Calculated properties

Crystal	Symmetry	experiment	Functional	Isotropic Eliashberg Tc [K]
rock salt lanthanum monotelluride	Fm-3m, No. 225	superconducting temperature = 1.48 K (NaCl type)	isotropic Eliashberg theory in PBEsol	0.2
rhombohedral La2TeI2	R-3m, No. 166	-	isotropic Eliashberg theory in PBEsol	0.1
NaCl-type tin arsenide	-	superconducting temperature = 3.6 K (roughly, from the resistivity, on a crystal)	isotropic Eliashberg theory in PBEsol	0.7
rhombohedral Ba2N (dibarium nitride)	R-3m, No. 166	-	isotropic Eliashberg theory in PBEsol	1.6